Formula & Symmetry & Case & Functional & Remark & VBM depth below vacuum [eV] & experiment \\
\hline
rhombohedral perovskite AlLaO$_3$ & - & (10-14) facet, O termination above LaAlO, from the bulk band edges & r²SCAN & - & 6.77 & - \\
Ba2NdMoO6 & P-1 & (1-11) surface, ending in O over O and O, from the bulk band edges & r2SCAN+U & 4f levels left out & 4.03 & - \\
α-MnSe & - & (100) facet, MnSe termination above MnSe, from the bulk band edges & HSE & - & 5.17 & - \\
AlN & P42/mnm & (001) surface, ending in AlN over AlN, from the bulk band edges & r²SCAN & - & 6.12 & AlN (P63mc): ionisation energy = 9.5 eV (air-exposed epitaxial film, unchanged after sputter and anneal, synchrotron ARUPS) \\
SrLaCrO4 & I4mm & (100) surface, ending in SrLaCrO4 over SrLaCrO4, from the bulk band edges & HSE & - & 4.29 & - \\
Sr(XeF2)3(PF6)2 & C2/m & (100) surface, ending in 2 F (out of 3 F) over 2 Xe and F, from the bulk band edges & HSE & - & 9.91 & - \\
AgSbSO2F6 & P21/c & (010) surface, ending in O (out of SO) over F, O, S (out of SO), 2 F, Ag (out of AgSb), Sb (out of AgSb), 2 F, O (out of SO), F, F, F, O, S (out of SO) and 2 F, from the bulk band edges & r²SCAN & - & 8.37 & - \\
chalcopyrite GaAgS$_2$ & I-42d, No. 122 & (101) facet, Ag termination above S, from the bulk band edges & HSE & - & 6.19 & - \\
InAg$_2$LaF$_8$ & P2/m, No. 10 & (10-1) facet, 2 F termination above 2 F and LaAg$_2$In, from the bulk band edges & r²SCAN & - & 7.12 & - \\
Pd$_2$P$_2$O$_7$ & C2/c, No. 15 & (20-1) facet, O termination above O, half a plane of Pd, P and O, from the bulk band edges & HSE & - & 8.16 & - \\
TiSrO$_3$ & P4mm, No. 99 & (110) facet, half a plane of O termination above SrTiO, from the bulk band edges & r²SCAN & - & 6.33 & TiSrO3 (cubic perovskite, Pm-3m): ionisation energy = 7.5 eV ((001) face, photoelectron spectroscopy) \\
Lu$_4$Ba$_3$O$_9$ & R32, No. 155 & (01-12) facet, O termination above Ba, from the bulk band edges & r²SCAN & - & 4.09 & - \\
CsBrF & I4/mmm, No. 139 & (110) facet, CsBrF termination above CsBrF, from the bulk band edges & HSE & - & 6.59 & - \\
GaAg$_2$BSe$_4$ & I-4, No. 82 & (110) facet, Se termination above AgGa, from the bulk band edges & HSE & - & 5.94 & - \\
VSnO$_4$ & Cmmm, No. 65 & (110) facet, O termination above V, from the bulk band edges & r2SCAN+U & - & 6.86 & - \\
fergusonite NbLaO$_4$ & C2/c, No. 15 & (11-1) facet, O termination above La, from the bulk band edges & HSE & - & 6.22 & - \\
VZrO$_4$ & C2/m, No. 12 & (010) facet, VZrO4 termination above VZrO4, from the bulk band edges & HSE & - & 6.61 & - \\
SmRb$_3$P$_2$S$_8$ & P2$_1$, No. 4 & (10-2) facet, Rb termination above 2 S, S (out of PS$_2$), Rb, PS (out of PS$_2$) and P, from the bulk band edges & HSE & 4f levels left out & 5.09 & - \\
M-NbYO$_4$ & - & (11-1) facet, O termination above Y, from the bulk band edges & r²SCAN & - & 5.93 & - \\
ordered Mg$_{0.25}$Hg$_{0.75}$Se & I-42m, No. 121 & (110) facet, Hg$_2$Se$_2$ termination above MgHgSe$_2$, from the bulk band edges & HSE & - & 6.15 & - \\
ordered Mg$_{0.75}$Zn$_{0.25}$O & Cm, No. 8 & (10-1) facet, Mg$_2$O$_2$ termination above MgZnO$_2$, from the bulk band edges & r²SCAN & - & 5.62 & - \\
high-temperature BaGeO$_3$ & - & (100) facet, Ge termination above Ba$_2$O$_6$, from the bulk band edges & HSE & - & 6.96 & - \\
RhEuSr$_3$O$_6$ & R-3c, No. 167 & (02-21) facet, O (out of SrEuO$_2$) termination above O, Sr$_2$Rh, O, O and SrEuO$_2$, from the bulk band edges & HSE & - & 5.37 & - \\
VNbO$_4$ & I4$_1$md, No. 109 & (100) facet, O termination above NbVO$_2$, from the bulk band edges & r2SCAN+U & - & 6.02 & - \\
AgMo$_3$O$_{14}$P$_2$ & P2$_1$/m, No. 11 & (10-1) facet, O termination above MoO$_3$, from the bulk band edges & r2SCAN+U & - & 7.02 & - \\
Gd3NbO7 & Cmcm & (001) surface, ending in 2 O over GdNb, from the bulk band edges & HSE & - & 5.89 & - \\
C10H14N2O8P2Zn2 & P21/c & (10-1) surface, ending in half a plane of H over HO (out of HO2), HP, CH, CO2, H, ZnN, C, C, C, C, C, C, ZnN, H, CO2, CH, H, HP, HO2 and 2 H, from the bulk band edges & r2SCAN+rVV10 & - & 6.68 & - \\
orthorhombic BaGe$_2$ & - & (100) facet, Ba termination above Ge, from the bulk band edges & HSE & - & 3.43 & - \\
Mn$_3$Zn$_3$O$_8$ & C2/m, No. 12 & (001) facet, half a plane of Mn termination above Zn, from the bulk band edges & HSE & - & 4.45 & - \\
ZrDy$_2$S$_5$ & Pnma, No. 62 & (100) facet, half a plane of Zr$_2$S$_2$ termination above 2 S, from the bulk band edges & HSE & 4f levels left out & 5.86 & - \\
GaSrH$_5$ & Pnma, No. 62 & (101) facet, half a plane of H termination above 2 H, GaH, half a plane of H and Ga, from the bulk band edges & HSE & - & 6.39 & - \\
In$_2$PbS$_4$ & Pnma, No. 62 & (100) facet, S termination above In, from the bulk band edges & HSE & - & 6.95 & - \\